Crystal & Space group & Case & Functional & Remark & Result & expt. \\
\hline
HfVSiGe & Pm, no. 6 & using the HfTiSiGe cell parameters & TPSS & - & average DOS within approximately ±0.4 eV of the Fermi level 0.840 states/eV per atom & - \\
W$_{6}$ZnSiSe$_{6}$ & P-6, no. 174 & +0.75% axial strain in the [0001] direction & LDA & - & average DOS within approximately ±0.4 eV of the Fermi level 0.321 states/eV per atom & - \\
half-Heusler MnPdSb & - & antiferromagnetic order between adjacent (001) planes & SCAN & - & average DOS within approximately ±0.4 eV of the Fermi level 0.390 states/eV per atom; maximum atom-resolved spin moment 4.250 Bohr magnetons & MnPdSb (F-43m): ordered moment 3.95 μB (for Mn, XMCD sum rules) \\
Sn$_{2}$Si$_{6}$C$_{5}$Ge$_{3}$ & P3m1, no. 156 & - & vdW-DF-cx & - & average DOS within approximately ±0.4 eV of the Fermi level 0.164 states/eV per atom & - \\
Ta$_{3}$Ir$_{2}$Co$_{6}$Al & Cm, no. 8 & under an applied pressure of 12 GPa & vdW-DF-C09 & - & average DOS within approximately ±0.4 eV of the Fermi level 1.062 states/eV per atom & - \\
ZrTi$_{7}$Si$_{8}$ & Pmmm, no. 47 & +2% axial strain in the [100] direction & PBE & - & average DOS within approximately ±0.4 eV of the Fermi level 0.587 states/eV per atom & - \\
TaW$_{3}$S$_{7}$Se & P3m1, no. 156 & -3% isotropic strain within the (0001) plane & rev-vdW-DF2 & - & average DOS within approximately ±0.4 eV of the Fermi level 0.184 states/eV per atom; total energy per atom referenced to zero strain 31.17 meV atom⁻¹; average in-plane stress (tensile positive) -9.326 GPa & - \\
ZrW$_{3}$Si$_{4}$ & Cmc2$_{1}$, no. 36 & - & r²SCAN & - & average DOS within approximately ±0.4 eV of the Fermi level 0.518 states/eV per atom & - \\
Lu$_{2}$CuGa$_{8}$ & P4/mmm, no. 123 & - & PW91 & - & average DOS within approximately ±0.4 eV of the Fermi level 0.373 states/eV per atom & - \\
Si$_{2}$CGe & P3m1, no. 156 & -0.75% axial strain in the [0001] direction & LDA & - & average DOS within approximately ±0.4 eV of the Fermi level 0.173 states/eV per atom & - \\
Ru2CoPdSi8 & P4mm & - & PBE & - & average DOS within approximately ±0.4 eV of the Fermi level 0.433 states/eV per atom & - \\
TaW$_{2}$MoSe$_{8}$ & P3m1, no. 156 & - & PBE & - & average DOS within approximately ±0.4 eV of the Fermi level 0.201 states/eV per atom & - \\
Nb$_{3}$ZrO$_{8}$ & Cmmm, no. 65 & +1.2% isotropic strain within the (010) plane & PBEsol & doubtful: the average over energy may be far from the value at the Fermi level itself, and can even change the other way & average DOS within approximately ±0.4 eV of the Fermi level 0.824 states/eV per atom & - \\
Ru$_{3}$PtNi$_{3}$Ge$_{4}$ & P3m1, no. 156 & -2.25% isotropic strain within the (0001) plane & PBEsol & - & average DOS within approximately ±0.4 eV of the Fermi level 0.709 states/eV per atom; total energy per atom referenced to zero strain 14.97 meV atom⁻¹; average in-plane stress (tensile positive) -7.421 GPa & - \\
GaB$_{2}$Sb$_{3}$ & P3m1, no. 156 & - & r²SCAN & - & average DOS within approximately ±0.4 eV of the Fermi level 0.124 states/eV per atom & - \\
CCTO (CaCu$_{3}$Ti$_{4}$O$_{12}$) & Im-3, no. 204 & +1.5% isotropic strain within the (111) plane & LDA & - & average DOS within approximately ±0.4 eV of the Fermi level 0.361 states/eV per atom; maximum atom-resolved spin moment 0.000 Bohr magnetons & CaCu3Ti4O12 (Im-3): ordered moment 0.796 μB (for Cu, at 2 K, by neutron diffraction, on a single crystal) \\
W$_{3}$MoGeSi$_{7}$ & Amm2, no. 38 & +3% isotropic strain within the (010) plane & r²SCAN & - & average DOS within approximately ±0.4 eV of the Fermi level 0.152 states/eV per atom; total energy per atom referenced to zero strain 37.21 meV atom⁻¹; average in-plane stress (tensile positive) 13.74 GPa & - \\
Ta$_{4}$Nb$_{4}$SiCN$_{4}$ & C222, no. 21 & - & PBE & - & average DOS within approximately ±0.4 eV of the Fermi level 0.426 states/eV per atom & - \\
AlB$_{6}$N$_{4}$Sb$_{3}$ & Cm, no. 8 & - & LAK & - & average DOS within approximately ±0.4 eV of the Fermi level 0.146 states/eV per atom & - \\
Au5Cu3Sn8 & C2/m & -0.75% biaxial strain in the (001) plane & r²SCAN & - & average DOS within approximately ±0.4 eV of the Fermi level 0.332 states/eV per atom; total energy per atom referenced to zero strain 0.984 meV atom⁻¹; average in-plane stress (tensile positive) -0.970 GPa & - \\
Pt10HgPbSi2 & Pmmm & biaxially strained by -1.5% in the (100) plane, cell otherwise fixed & PBEsol & - & average DOS within approximately ±0.4 eV of the Fermi level 0.428 states/eV per atom; total energy per atom referenced to zero strain 10.97 meV atom⁻¹; average in-plane stress (tensile positive) -7.560 GPa & - \\
HfMo2N3 & P-6m2 & - & r²SCAN & - & average DOS within approximately ±0.4 eV of the Fermi level 0.397 states/eV per atom & - \\
Mn5Se8 & C2/m & - & RPBE & - & average DOS within approximately ±0.4 eV of the Fermi level 0.609 states/eV per atom; spin polarization near the Fermi level 6.97 %; maximum atom-resolved spin moment 3.098 Bohr magnetons & - \\
Nb$_{2}$TiVSe$_{8}$ & C2/m, no. 12 & +1.5% isotropic strain within the (001) plane & LDA & - & average DOS within approximately ±0.4 eV of the Fermi level 0.660 states/eV per atom; spin polarization near the Fermi level 19.10 %; maximum atom-resolved spin moment 1.072 Bohr magnetons & - \\
Fe$_{8}$Co$_{5}$Ni$_{3}$ & P2/m, no. 10 & - & PBEsol & - & average DOS within approximately ±0.4 eV of the Fermi level 0.971 states/eV per atom; spin polarization near the Fermi level -65.74 %; maximum atom-resolved spin moment 2.771 Bohr magnetons & - \\
SbB$_{5}$N$_{6}$ & Amm2, no. 38 & - & GFN1-xTB (tight binding) & - & average DOS within approximately ±0.4 eV of the Fermi level 0.308 states/eV per atom & - \\
HfTa$_{2}$Nb$_{4}$N$_{7}$ & Cm, no. 8 & -0.5% isotropic strain within the (001) plane & vdW-DF-C09 & - & average DOS within approximately ±0.4 eV of the Fermi level 0.359 states/eV per atom & - \\
Nb$_{3}$AsP$_{2}$ & Cm, no. 8 & +2% isotropic strain within the (010) plane & r²SCAN & doubtful: the average over energy may be far from the value at the Fermi level itself, and can even change the other way & average DOS within approximately ±0.4 eV of the Fermi level 0.272 states/eV per atom & - \\
Ti$_{3}$Mo$_{3}$C$_{4}$Si$_{2}$ & P3m1, no. 156 & +1.6% isotropic strain within the (0001) plane & TPSS & - & average DOS within approximately ±0.4 eV of the Fermi level 0.486 states/eV per atom & - \\
Fe$_{2}$OF$_{3}$ & Cmcm, no. 63 & - & PBEsol & not the ground state; doubtful & average DOS within approximately ±0.4 eV of the Fermi level 0.749 states/eV per atom; spin polarization near the Fermi level -81.33 % & - \\
WMo$_{2}$N$_{3}$ & P-3m1, no. 164 & -1% axial strain in the [0001] direction & PBE & - & average DOS within approximately ±0.4 eV of the Fermi level 0.468 states/eV per atom & - \\
Th$_{2}$Sb$_{2}$TeSe & P2$_{1}$/m, no. 11 & under an applied pressure of 3 GPa & optB86b-vdW & - & average DOS within approximately ±0.4 eV of the Fermi level 0.537 states/eV per atom & - \\